Task: estimate the RPBE result for NaAu₂Ag₂P₄ (P3̄m1) (remark: doubtful: it includes the strain energy of another functional's geometry).
Answer: formation energy 0.05 eV/atom

Task: estimate the r²SCAN+D4 result for a free-standing 2D crystal of Al₂SeS.
Answer: electron affinity χ 3.91 eV

Task: estimate the r²SCAN+rVV10 result for InAlP₂ (R3m) (ε_[112̄0] = -1.2%, uniaxial).
Answer: conduction-band effective mass 0.36 m_0

Q: What does DFT-PBEsol give for In2PAs (R3m)?
A: The cell volume per atom is 27.3 A^3/atom.

Task: estimate the MACE-MPA-0 (machine-learned potential) result for Th2SbO2I (P4mm) (remark: without LO-TO splitting).
Answer: highest phonon wavenumber at q = 0 (without LO–TO splitting) 339 1/cm

Task: estimate the revPBE+D3(BJ) result for RbLuS₂ (R3̄m).
Answer: direction-averaged hole mass mh (harmonic mean) 0.513 m_0

Q: What does DFT-PBE give for NaBiO₂ (C2/c)?
A: The cell volume per atom is 16.1 A^3/atom.
In experiments on NaBiO2 (C2/c), the volume is 15.60 Å³/atom (diffraction).

Q: What does rev-vdW-DF2 give for WMoTe₄ (P6̄m2) (-0.8% (0001) biaxial strain)?
A: The calculated smallest direct gap is 0.960 eV.

Q: What does MACE-MPA-0 (machine-learned potential) give for Ti₄CN₃ (C2/m) (-1% (010) biaxial strain)?
A: The strain energy per atom is 3.555 meV atom⁻¹ and the average in-plane stress (σxx + σyy)/2 (tensile > 0) is -6.019 GPa.

Task: estimate the DFT-PBEsol result for Ti₂NbTa₂C₅ (R3m) (ε_[0001] = -3%, uniaxial).
Answer: ⟨ε⊥⟩ 0.756 %

Q: What does DFT (LDA) give for a free-standing 2D crystal of Zr₂SnSe₆?
A: The mean nearest-neighbour distance is 2.664 angstrom, the thickness excluding van der Waals radii is 3.160 angstrom, the cell parameter a is 6.466 angstrom and the mean distance between the tin site and the 6 closest atoms is 2.696 angstrom.

Task: estimate the DFT-r2SCAN result for Sr₂HfGeO₆ (Fm3̄m) (remark: doubtful).
Answer: direction-averaged hole mass mh (harmonic mean) 1.189 m_0

Task: estimate the DFT-r2SCAN result for MgCdSnGeO₆ (R3).
Answer: cell volume per atom 11.0 A^3/atom

Q: What does SevenNet-0 (machine-learned potential) give for NaZnHF₂ (Pmmm)?
A: The cell volume per atom is 11.4 A^3/atom.

Task: estimate the DFT-PBE result for a free-standing 2D crystal of SnGeS₄ (uniaxially strained in-plane by +1%, normal to a shortest lattice vector).
Answer: strain energy per atom 0.735 meV atom⁻¹ and σ2D (uniaxial, tensile positive) 0.716 N/m

Task: estimate the EAM (force field) result for WMo2 (Fmmm) (+1% uniaxial strain along [010]).
Answer: strain energy per atom 1.677 meV atom⁻¹ and stress along the uniaxial loading direction (positive for tension) 3.415 GPa

Q: What does DFT-r2SCAN give for hexagonal Mg₂Ni (P6₂22) (under 10 GPa pressure)?
A: The cell volume per atom is 14.9 A^3/atom.
Experimentally, Mg2Ni (P6222) at ambient pressure has a volume of 17.25 Å³/atom (diffraction).

Task: estimate the DFT (LDA) result for Mg₃SeTe₂ (P3m1) (remark: without LO-TO splitting).
Answer: highest phonon wavenumber at q = 0 (without LO–TO splitting) 309 1/cm

Q: What does DFT-PBEsol give for Ga₄As₃Bi (Pmm2) (under 4 GPa pressure)?
A: The calculated electronic band gap is 0.00 eV.

Task: estimate the DFT-PBE result for YHf2Zr (Pmm2) (+3.6% uniaxial strain along [001], other dimensions held).
Answer: N(E) within ~0.2 eV of EF 0.919 states/eV per atom, average vF 2.671 10⁵ m/s, strain energy per atom 13.32 meV atom⁻¹ and stress along the uniaxial loading direction (positive for tension) 4.496 GPa

Task: estimate the DFT-PBEsol result for a free-standing 2D crystal of MoSTe.
Answer: calculated electronic band gap 1.16 eV

Task: estimate the DFT-PBE result for Ni₂Zn₃Ge (Fd3̄m).
Answer: cell parameter a 10.89 angstrom
As measured, Ni2Zn3Ge (Fd-3m) has a = 10.881 Å (Ni2SiZn3 type, X-ray diffraction).

Task: estimate the EAM (force field) result for FeCo2Pt (P2/m) (+1.12% shear strain between [010] and [100]).
Answer: strain energy per atom 0.328 meV atom⁻¹ and τ_shear 0.778 GPa

Task: estimate the SevenNet-0 (machine-learned potential) result for LaLuCO (R3m) (ε_[0001] = -3%, uniaxial).
Answer: cell volume per atom 16.4 A^3/atom